rhombohedral LaBiO3 (R3c, no. 161) by evGW0 => calculated band-gap energy 4.99 eV
hexagonal Sc5Pb3 (P63/mcm, no. 193) by r²SCAN => modulus of rigidity 49 GPa, modulus of elasticity in tension 120 GPa
alpha-silver aluminium oxide(01-12) by r²SCAN => valence band maximum below the vacuum level 5.31 eV
monoclinic LaSb3Te6 (P21/m, no. 11) by r²SCAN+rVV10 => calculated band-gap energy 0.61 eV
tetragonal Th2Au2Hg(201) (P4/mbm, no. 127) by BEEF-vdW, on RPBE's structures => ΔE_ads of H* (DFT, BEEF-vdW) -0.62 eV, BEEF-vdW adsorption energy of CO -1.81 eV, BEEF-vdW adsorption energy difference E_ads(H) − E_ads(CO) 1.19 eV
orthorhombic CuNbO3 (Cmcm, no. 63) by HSE => calculated minimum direct band gap 1.31 eV, crystallographic density Dx 6.17 g/cm^3, decomposition energy (negative if stable) 142 meV per atom; vs expt.: CuNbO3 (C2/m): smallest direct gap = 2.09 eV (powder, diffuse reflectance)
SrSi (Pnma) by r²SCAN => bulk modulus 48 GPa
trigonal Hf6ON2 (P-31m, no. 162) by r²SCAN+rVV10 => modulus of rigidity 113 GPa, modulus of elasticity in tension 284 GPa
raspite (lead tungsten oxide) (P21/c, no. 14), (001) facet by the study of adsorption in HSE06+D4 (starting from r²SCAN's structures) => OH adsorption energy (HSE06+D4) 2.39 eV
tetragonal CuCd2InSe4 (I-42m, no. 121) by r²SCAN+rVV10 => crystallographic density Dx 5.69 g/cm^3, decomposition energy (negative if stable) 8 meV per atom, cohesive energy 3.15 eV/atom
orthorhombic CaY2O4 (Pnma, no. 62) by HSE => net spin moment 0.00 Bohr magnetons per atom
orthorhombic Ga3SiCN3 (Pmn21, no. 31) by HSE06+D3 => calculated minimum direct band gap 3.67 eV, calculated band gap with SOC 3.66 eV, crystallographic density Dx 5.60 g/cm^3, decomposition energy (negative if stable) 58 meV per atom
monoclinic zirconium tungstate(111) (C2/c, no. 15) by r²SCAN => specific surface energy 0.80 J m-2
Y2FeCrO6 (P21/c) by r²SCANh => E_form -3.08 eV/atom
tetragonal magnesium indium telluride (I-4, no. 82) by r²SCAN+rVV10 => crystallographic density Dx 5.15 g/cm^3, decomposition energy (negative if stable) -11 meV per atom, cohesive energy 3.05 eV/atom; vs expt.: MgIn2Te4 (β-Cu2HgI4 type, I-42m): density = 5.39 g/cm³
tetragonal Cu8Ge (I4/mmm, no. 139) by r²SCAN => crystallographic density Dx 9.06 g/cm^3, decomposition energy (negative if stable) 10 meV per atom, cohesive energy 3.88 eV/atom, DOS at EF 0.28 per eV per atom